First-principles data

Compound & Space group & System & Theory & Remark & Result & expt. \\
\hline
WTi3Si4 & Pmm2 & - & r²SCAN & - & lattice constant a 3.003 Å; lattice constant b 8.127 Å; lattice constant c 4.835 Å; density 6.188 g/cm³; mean distance to the nearest neighbour 2.616 Å; shortest distance from W to its first shell of neighbours 2.592 Å & - \\
InGaAl₂N₄ & P-42m, tetragonal & under +4.5% shear between [110] and [001] & r2SCAN+D3(BJ) & without LO-TO splitting & highest zone-center phonon frequency 700 cm⁻¹ & - \\
MoVS$_{4}$ & P-3m1 & - & PBE+D3(BJ) & - & net magnetic moment 0.13 μB per atom & - \\
SnSi$_{7}$ & P3m1 & (0001)-plane biaxial strain: -1% & optB88-vdW & - & density of states within about 0.2 eV of the Fermi level 0.097 states/eV per atom & - \\
2H-WSe2 & P63/mmc & - & GFN1-xTB (tight binding) & - & volume 18.9 Å³ per atom & volume 20.26 Å³/atom (diffraction) \\
Rb$_{2}$PbCl$_{6}$ & Fm-3m & - & r²SCAN & without LO-TO splitting & highest zone-center phonon frequency 282 cm⁻¹ & - \\
CsBe$_{3}$MnF$_{9}$ & P-6c2 & - & PBE+U & - & volume 15.3 Å³ per atom & - \\
GaAlAsP$_{3}$ & P3m1 & - & r²SCAN & - & density of states within about 0.2 eV of the Fermi level 0.170 states/eV per atom & - \\
CdMnO$_{2}$ & P3m1 & in the CdZnO$_{2}$ lattice & GGA-PBEsol & - & net magnetic moment 1.22 μB per atom & - \\
CsCl-type CsBr & Pm-3m & - & SevenNet-0 (machine-learned potential) & - & volume 42.5 Å³ per atom & - \\
Hf$_{3}$TiN$_{4}$ & C2/m & +1.5% biaxial strain parallel to (010), zero out-of-plane strain & PET-OMat-S (machine-learned potential) & - & energy relative to the unstrained cell 8.901 meV/atom; mean in-plane stress, positive in tension 8.139 GPa & - \\
GeSi$_{4}$C$_{5}$ & R3m & at p = 5 GPa & GGA-PBEsol & - & lattice constant a 2.927 Å; lattice constant c 43.19 Å; density 3.808 g/cm³; mean distance to the nearest neighbour 1.821 Å; shortest distance from Ge to its first shell of neighbours 1.886 Å; longest distance from Ge to its first shell of neighbours 1.886 Å & - \\
LaScGa$_{2}$O$_{6}$ & P4/mmm & in the LaYGa$_{2}$O$_{6}$ lattice & GGA-PBEsol & - & computed smallest direct gap 2.400 eV & - \\
InGa$_{3}$Se$_{3}$S & P3m1 & at p = 4.5 GPa & r2SCAN+D3(BJ) & - & lattice constant a 3.686 Å; lattice constant c 15.24 Å; density 5.492 g/cm³; mean distance to the nearest neighbour 2.429 Å; shortest distance from In to its first shell of neighbours 2.560 Å; longest distance from In to its first shell of neighbours 2.563 Å & - \\
3C-SiC & F-43m & uniaxial strain ε = -2.4% along [001] & LDA & - & density 3.322 g/cm³; mean distance to the nearest neighbour 1.868 Å; shortest distance from Si to its first shell of neighbours 1.868 Å; longest distance from Si to its first shell of neighbours 1.868 Å; mean transverse strain 0.664 % & unstrained SiC (3C, F-43m): density 3.21 g/cm³ \\
InAl$_{2}$GaS$_{6}$ & R3 & - & r²SCAN & - & computed band gap 2.33 eV & - \\
half-Heusler ScNiSb & F-43m & - & GGA-PBEsol & - & lowest optical phonon at the zone centre (negative if imaginary) 205.7 cm⁻¹ & - \\
TaNbO$_{5}$ & P2/m & (001)-plane biaxial strain: +1.2% & r²SCAN & - & lattice constant a 5.646 Å; lattice constant b 3.600 Å; lattice constant c 12.11 Å; density 4.775 g/cm³; mean distance to the nearest neighbour 1.857 Å; shortest distance from O to its first shell of neighbours 1.801 Å & - \\
wurtzite CdS & P6$_{3}$mc & - & PET-OMAD-S+D3(BJ) (machine-learned potential) & - & volume 24.0 Å³ per atom & volume 25.12 Å³/atom (diffraction) \\
GaBNSb & Pmm2 & on the lattice of AlBNSb & r2SCAN+rVV10 & - & density of states within about 0.2 eV of the Fermi level 0.328 states/eV per atom; mean Fermi velocity 6.700 10⁵ m/s & - \\
KMnP & P4/nmm & (001)-plane biaxial strain: -1.5% & GGA-PBE & not the ground state & strain normal to the (001) plane 1.073 % & - \\
In5GaAl2P6Sb2 & Pm & - & GGA-PBEsol & - & volume 25.4 Å³ per atom & - \\
Ta$_{4}$ZrCN$_{4}$ & R3m & at p = 7.5 GPa & GGA-PBE & - & density of states within about 0.2 eV of the Fermi level 0.401 states/eV per atom & - \\
alpha-CsCl & Pm-3m & +1.5% biaxial strain parallel to (001), zero out-of-plane strain & AM05 & - & energy relative to the unstrained cell 2.180 meV/atom; mean in-plane stress, positive in tension 0.619 GPa & - \\
In4PAs3 & Pmm2 & - & r²SCAN & - & volume 27.8 Å³ per atom & - \\
SnGeO$_{2}$ & P4/nmm & (001)-plane biaxial strain: +0.8% & LDA (VWN) & doubtful & hole mass (harmonic mean over directions) 1.052 m_e & - \\
WMoS$_{3}$Se & R3m & - & LAK & - & computed smallest direct gap 1.129 eV & - \\
Li2BiSbS4 & Pmma & at 1.5 GPa & r2SCAN+rVV10 & - & volume 20.1 Å³ per atom & - \\
Be$_{2}$Gd$_{2}$O$_{5}$ & C2/c & - & PBE+U & - & net magnetic moment 1.56 μB per atom & - \\
NiAs-type MoN & P63/mmc & - & GGA-PBE & - & lattice constant a 2.858 Å; lattice constant c 5.678 Å; density 9.094 g/cm³; mean distance to the nearest neighbour 2.176 Å & MoN (hexagonal): density 9.18 g/cm³ (theoretical density) \\
InBSb$_{2}$ & R3m & - & r²SCAN & - & density 5.827 g/cm³; mean distance to the nearest neighbour 2.442 Å; lattice constant a 4.148 Å; lattice constant c 21.18 Å; mean distance from the Sb site to its first shell of neighbours 2.436 Å & - \\
Ga$_{2}$Al$_{4}$As$_{3}$Sb$_{3}$ & Cm & under +4.5% shear between [100] and [010] & PBE0@PBE & - & computed smallest direct gap 1.532 eV & - \\